[r²SCAN0] Ni2P (P-62m): volume = 10.7 Å³ per atom; vs experiment: volume 11.17 Å³/atom (diffraction)
[DFT (PBEsol)] B3 AlP: volume = 20.5 Å³ per atom
[vdW-DF2] Gd5Si3 (P63/mcm): volume = 27.3 Å³ per atom; vs experiment: volume 25.19 Å³/atom (diffraction)
[SCAN] BaMnO3 (P63mc): volume = 13.5 Å³ per atom; vs experiment: BaMnO3 (P63/mmc): volume 13.03 Å³/atom (diffraction)
[DFT (LDA)] Heusler Co2TiAl (Fm-3m): volume = 11.6 Å³ per atom
[BLYP] CRe2 (P63/mmc): volume = 12.1 Å³ per atom
[HSE06+D3] V5Ge3 (I4/mcm): volume = 13.3 Å³ per atom; vs experiment: V5Ge3 (P63/mcm): volume 14.23 Å³/atom (diffraction)
[PET-OMat (a learned potential that was trained on PBE), at its own relaxed structure and not DFT's] C14 HfMn2: volume = 14.0 Å³ per atom; vs experiment: volume 14.79 Å³/atom (diffraction)
[B3LYP] Cs (Im-3m): volume = 124.5 Å³ per atom; vs experiment: volume 110.45 Å³/atom (5 K, diffraction)
[AM05] rock-salt BaS (Fm-3m): volume = 32.2 Å³ per atom; vs experiment: volume 32.58 Å³/atom (diffraction)
[revPBE] EuK2Se5Si (P21/c): volume = 31.4 Å³ per atom; vs experiment: volume 28.44 Å³/atom (171 K, diffraction)
[r²SCANh] TbPO4 (I41/amd): volume = 12.0 Å³ per atom; vs experiment: volume 12.13 Å³/atom (diffraction)
[vdW-DF-cx] FeGa3 (P42/mnm): volume = 15.6 Å³ per atom; vs experiment: volume 16.12 Å³/atom (diffraction)
[rVV10] LiNZn (F-43m): volume = 10.1 Å³ per atom; vs experiment: volume 9.67 Å³/atom (diffraction)
[HSE06+D3] B2 AuTm: volume = 20.9 Å³ per atom; vs experiment: volume 21.80 Å³/atom (diffraction)
[r²SCAN+D3] β-BiKSe2: volume = 29.9 Å³ per atom; vs experiment: volume 30.22 Å³/atom (298 K, diffraction)
[optB86b-vdW] In2Li2S6Si (Cc): volume = 21.9 Å³ per atom; vs experiment: volume 21.87 Å³/atom (296 K, diffraction)
[vdW-DF-cx] Ag2KPS4 (I-42m): volume = 21.9 Å³ per atom; vs experiment: volume 22.56 Å³/atom (diffraction)
[r²SCAN0] calcite-type CMnO3: volume = 10.2 Å³ per atom; vs experiment: volume 10.28 Å³/atom (diffraction)
[revPBE] Gd4GaSbS9 (Aea2): volume = 23.5 Å³ per atom; vs experiment: volume 22.16 Å³/atom (293 K, diffraction)
[SCAN] perovskite O3ScSm: volume = 12.6 Å³ per atom; vs experiment: volume 12.70 Å³/atom (diffraction)
[DFT (LDA)] EuGeK2Se5 (P21/c): volume = 26.6 Å³ per atom; vs experiment: volume 29.22 Å³/atom (167 K, diffraction)
[MACE-MPA-0 (a learned potential that was trained on PBE), at its own relaxed structure and not DFT's] portlandite CaH2O2: volume = 11.5 Å³ per atom; vs experiment: volume 10.97 Å³/atom (298 K, diffraction)
[HSE06+D3] YInO3 (P63cm): volume = 13.6 Å³ per atom; vs experiment: volume 13.86 Å³/atom (diffraction)
[HSE06+D3] CoGa3 (P42/mnm): volume = 14.6 Å³ per atom; vs experiment: volume 15.60 Å³/atom (diffraction)
[SCAN] KO10V4 (Cmcm): volume = 13.1 Å³ per atom; vs experiment: volume 13.26 Å³/atom (diffraction)
[B3LYP] In2S6Zn3 (P3m1): volume = 22.9 Å³ per atom; vs experiment: volume 22.29 Å³/atom (diffraction)
[revPBE] Br5Pb2Rb (I4/mcm): volume = 39.2 Å³ per atom; vs experiment: volume 32.05 Å³/atom (diffraction)
[rev-vdW-DF2] YCo3B2 (P6/mmm): volume = 10.8 Å³ per atom; vs experiment: volume 11.18 Å³/atom (diffraction)
[r²SCAN+D4] beta-GeS2 (P21/c): volume = 26.1 Å³ per atom; vs experiment: volume 25.78 Å³/atom (diffraction)
[RPBE] hexagonal Laves phase CaMg2: volume = 29.4 Å³ per atom; vs experiment: volume 28.74 Å³/atom (293 K, diffraction)
[r²SCANh] Cs2SnI6 (Fm-3m): volume = 45.9 Å³ per atom; vs experiment: volume 43.67 Å³/atom (293 K, diffraction)